Simulation summary

| Compound | Symmetry | Functional | Result | observed |
|---|---|---|---|---|
| SrPdZn2Al | Imm2 | DFT (r2SCAN) | stiffness coefficient c44 35.6 GPa; stiffness coefficient c55 31.9 GPa; stiffness coefficient c66 14.2 GPa | - |
| V4GaAl | P4/mmm | DFT (r2SCAN) | D_calc 5.92 g cm⁻³ | - |
| NH4Zn(HPO4)(H2PO4) | P2_1/c | DFT (r2SCAN) | r2SCAN gap without SOC 5.38 eV | - |
| PrPdSn | P-62m | DFT (r2SCAN) | V/N 23.4 Å³ per atom | PrPdSn (Pnma): volume = 23.26 Å³/atom (diffraction) |
| RbLuMnTe3 | Cmcm | r²SCAN+rVV10 | magnitude of the Lu quadrupole coupling constant 619 MHz; max. NQR freq. (Lu) 133 MHz; EFG tensor eigenvalue Vzz for Mn -2.25 ×10²¹ V/m²; (Vxx − Vyy)/Vzz at the Mn site 0.41; magnitude of the Mn quadrupole coupling constant 17.9 MHz; max. NQR freq. (Mn) 5.22 MHz | - |
| SrGaIrO5 | C2/c | DFT (r2SCAN) | EFG tensor eigenvalue Vzz for Sr 11.4 ×10²¹ V/m²; (Vxx − Vyy)/Vzz at the Sr site 0.01; magnitude of the Sr quadrupole coupling constant 83.8 MHz; max. NQR freq. (Sr) 14.0 MHz; EFG tensor eigenvalue Vzz for Ga 4.78 ×10²¹ V/m²; (Vxx − Vyy)/Vzz at the Ga site 0.48 | - |
| LaAc3Cr4O12 | Pm | r²SCAN+U | average partial charge on lanthanum by Bader partitioning 2.15 e; average partial charge on chromium by Bader partitioning 1.85 e; average partial charge on actinium by Bader partitioning 2.27 e; average partial charge on oxygen by Bader partitioning -1.36 e | - |
| Ag2Zn3F8 | C2/m | DFT (r2SCAN) | effective electron mass at 14° to the [101] direction 0.48 m_e; effective electron mass at 24° to the [10−1] direction 0.51 m_e; electron effective mass along the b axis 0.53 m_e | - |
| RbO3 | P21 | DFT (r2SCAN) | dNN(O–O) 1.34 Å; NN Rb–O separation 2.94 Å | - |
| CsBaVF6 | Imma | r²SCAN+U | E_above_hull 22 meV atom⁻¹; D_calc 4.22 g cm⁻³ | - |
| Ca3MgN2 | C2/m | r²SCAN+rVV10 | 3d-projected local density of states at the Fermi level per eV per calcium atom 0.21; 2p-projected local density of states at the Fermi level per eV per nitrogen atom 0.10 | - |
| Ca3Zn2In | P4/mmm | DFT (r2SCAN) | imaginary part of the interband dielectric function at 0.5 eV 42; imaginary part of the interband dielectric function at 0.75 eV 22; imaginary part of the interband dielectric function at 1 eV 9.7; imaginary part of the interband dielectric function at 1.25 eV 7.1; imaginary part of the interband dielectric function at 1.5 eV 8.0; imaginary part of the interband dielectric function at 2 eV 11 | - |
| MgMn2O4 | I4_1/a | r²SCAN+U | mean local plus induced spin moment per Mn atom 4 Bohr magnetons | - |
| La5RhGe2 | Pbam | DFT (r2SCAN) | bulk modulus B 48.9 GPa | - |
| calcite-type CoCO3 | - | r²SCAN+U | ratio of bulk modulus to shear modulus 2.18; longitudinal elastic wave velocity (vl) 7.15 km/s; transverse sound velocity 3.82 km/s; Debye velocity 4.27 km/s; Debye temperature 602 K; minimum lattice thermal conductivity κ_min 1.9 W m⁻¹ K⁻¹ | - |
| SrGaSn3 | C2/m | DFT (r2SCAN) | D_calc 6.11 g cm⁻³ | - |
| C19H14O2 | P-1 | r²SCAN+rVV10 | electron DOS mass mde 2.2 m_e; effective density of states for electrons at T = 300 K 8.1e+19 cm^-3; energy offset of the second conduction band from the first 0.18 eV; hole eff. mass 11 m_e; valence-band density-of-states effective mass 9.5 m_e; effective density of states in the valence band at 300 K 7.3e+20 cm^-3 | - |
| Li7P3S11 | P-1 | DFT (r2SCAN) | VB1–VB2 splitting 0.00 eV | - |
| C5H8N2O | P-1 | r²SCAN+rVV10 | stiffness coefficient c44 12.8 GPa; stiffness coefficient c55 11.2 GPa; stiffness coefficient c66 8.5 GPa; stiffness coefficient c14 2.0 GPa; stiffness coefficient c15 7.3 GPa; stiffness coefficient c16 3.5 GPa | - |
| HfPt4Cu3 | I4/mmm | DFT (r2SCAN) | 5d-projected local density of states at the Fermi level per eV per hafnium atom 0.42; 5d-projected local density of states at the Fermi level per eV per platinum atom 0.29; 3d-projected local density of states at the Fermi level per eV per copper atom 0.18 | - |
| AuSe4S2Cl2 | P-1 | hybrid DFT (HSE06) | calculated bandgap 1.05 eV | - |
| Cs2NiU3O12 | R-3m | r²SCAN + spin-orbit coupling | spin splitting of the valence band 0.00 meV; valence-band linear Rashba/Dresselhaus spin-splitting coefficient 0.00 eV Å; spin splitting ΔCB 0.00 meV; k-linear conduction-band spin-splitting coefficient 0.00 eV Å | - |
| Cs2LiPS4 | P-1 | r²SCAN+rVV10 | VB1–VB2 splitting 0.01 eV | - |
| Ba3ScSb3 | P2_1/c | r²SCAN + spin-orbit coupling | spin splitting of the valence band 0.00 meV; valence-band linear Rashba/Dresselhaus spin-splitting coefficient 0.00 eV Å; spin splitting ΔCB 0.00 meV; k-linear conduction-band spin-splitting coefficient 0.00 eV Å | - |